DFT results

crystal, symmetry, system, method, remark, result, experiment
GaAl4P5, Imm2, -, GGA-PBEsol, -, directional harmonic mean hole mass ⟨1/mh*⟩⁻¹ 0.317 m₀, -
Hg6Pb2SeSTe6, R3m, -, DFT-LDA, -, conduction-band effective mass 0.24 m₀, -
TiZrHfN3, Imm2, "+1.6% uniaxial strain along [100], other dimensions held", r2SCAN meta-GGA, -, mean nearest-neighbour distance 2.221 Å; shortest bond length from Zr to its first coordination sphere 2.233 Å; largest Zr–ligand distance in the first coordination shell 2.311 Å, -
ordered W0.5Mo0.5O3, P21, -, GGA-PBEsol, -, ΔHf -2.1 eV/atom, -
PdPtGeSi, P21/m, +0.5% biaxial strain in the (100) plane, GGA-PBE, -, density of states within about 0.2 eV of the Fermi energy 0.282 states/eV per atom, -
NiNdO3, Pm-3m, -, GGA-PBE, doubtful, net magnetic moment μ 0.6 Bohr magnetons per atom, -
rutile hafnia, -, -, DFT-LDA, doubtful: it includes the strain energy of another functional's geometry, ΔHf -3.8 eV/atom, "HfO2 (monoclinic, P21/c): formation enthalpy -1113 kJ/mol, or -3.845 eV/atom (298 K)"
PbSnSSe, R3m, -, DFT-LDA, -, compression modulus 61 GPa, -
NiCo2FeGe8, P4/mmm, at 4 GPa, GGA-PBEsol, -, unit-cell parameter a 5.555 Å; cell length c 5.559 Å; ρ 7.874 g/cm^3; mean nearest-neighbour distance 2.402 Å; average Ge-site bond length (4 nearest neighbors) 2.406 Å, -
caesium telluride, P63/mmc, -, PET-MAD-S 1.6 (machine-learned potential), -, ΔHf -1.2 eV/atom, Cs2Te (Pnma): formation enthalpy -361.42 kJ/mol (solution calorimetry)
TaTiZr2Si4, Pmm2, -, DFT-LDA, -, ΔHf -0.6 eV/atom, -
bismuth sodium titanate, P4mm, -, DFT-LDA, doubtful, conduction-band effective mass 0.89 m₀, -
Co6Mn2As2P, Pmmn, -, GGA-PBE, -, unit-cell parameter a 3.464 Å; lattice parameter b 12.87 Å; cell length c 5.914 Å, -
VCoRb4O6, Amm2, -, r2SCAN meta-GGA, -, net magnetic moment μ 0.0 Bohr magnetons per atom, -
rock-salt RbI, Fm-3m, -, LAK, -, cell volume per atom 50 Å^3/atom, volume 49.21 Å³/atom (diffraction)
Co2Fe2Mn, Fmmm, -, MEAM (force field), doubtful: it relaxed to a cell whose proportions differ from the given one's by over 8%, wavenumber of the lowest-lying optical phonon at the Brillouin zone centre (negative if imaginary) 64.07 cm^-1, -